{"compound": "zinc-blende SiGe", "space_group": "F-43m, no. 216", "system": "(110) plane strained biaxially by -1.2%", "method": "PET-OMAD-S (machine-learned potential)", "remark": "without LO-TO splitting", "highest zone-center phonon [cm⁻¹]": 413, "experiment": "Si0.5Ge0.5 (diamond-type random alloy, Fd-3m): highest zone-centre phonon 490 cm⁻¹ (film, 300 K, Raman scattering)"}
{"compound": "Ge2CdZnO4", "space_group": "Pm, no. 6", "method": "MACE-MPA-0 (machine-learned potential)", "remark": "without LO-TO splitting", "highest zone-center phonon [cm⁻¹]": 500}
{"compound": "RbH", "space_group": "P63/mmc", "method": "GGA-PBE", "remark": "without LO-TO splitting", "highest zone-center phonon [cm⁻¹]": 553}
{"compound": "zinc-blende FeN", "space_group": "F-43m", "system": "+1% biaxial strain in the (001) plane", "method": "GGA-PBE", "remark": "without LO-TO splitting", "highest zone-center phonon [cm⁻¹]": 628}
{"compound": "hcp palladium", "space_group": "P6_3/mmc, no. 194", "system": "+6.75% shear deformation between [1-100] and [0001]", "method": "GGA-PBEsol", "remark": "without LO-TO splitting", "highest zone-center phonon [cm⁻¹]": 229}
{"compound": "Fe3Ni2", "space_group": "Fmmm", "method": "PET-OMat-S (machine-learned potential)", "remark": "without LO-TO splitting", "highest zone-center phonon [cm⁻¹]": 302}
{"compound": "CuSbTe2", "space_group": "P-4m2", "method": "SevenNet-0 (machine-learned potential)", "remark": "without LO-TO splitting", "highest zone-center phonon [cm⁻¹]": 159}
{"compound": "tetradymite-type Sb2SeTe2", "space_group": "R-3m, no. 166", "method": "PET-OMat-S+D3(BJ) (machine-learned potential)", "remark": "without LO-TO splitting", "highest zone-center phonon [cm⁻¹]": 180, "experiment": "highest zone-centre phonon 168 cm⁻¹ (rhombohedral tetradymite-type, 300 K, polarised micro-Raman)"}
{"compound": "Al2AsSb", "space_group": "P3m1, no. 156", "method": "PBE+D3(BJ)", "remark": "without LO-TO splitting", "highest zone-center phonon [cm⁻¹]": 360}
{"compound": "antifluorite sodium selenide", "system": "ε_biax = +2% in the (110) plane, all other strains zero", "method": "GGA-PBEsol", "remark": "without LO-TO splitting", "highest zone-center phonon [cm⁻¹]": 176}
{"compound": "Mo2CoNiP2", "space_group": "P-62m", "method": "SevenNet-0 (machine-learned potential)", "remark": "without LO-TO splitting", "highest zone-center phonon [cm⁻¹]": 344}
{"compound": "PbO", "system": "sheet", "method": "r²SCAN", "remark": "without LO-TO splitting", "highest zone-center phonon [cm⁻¹]": 518}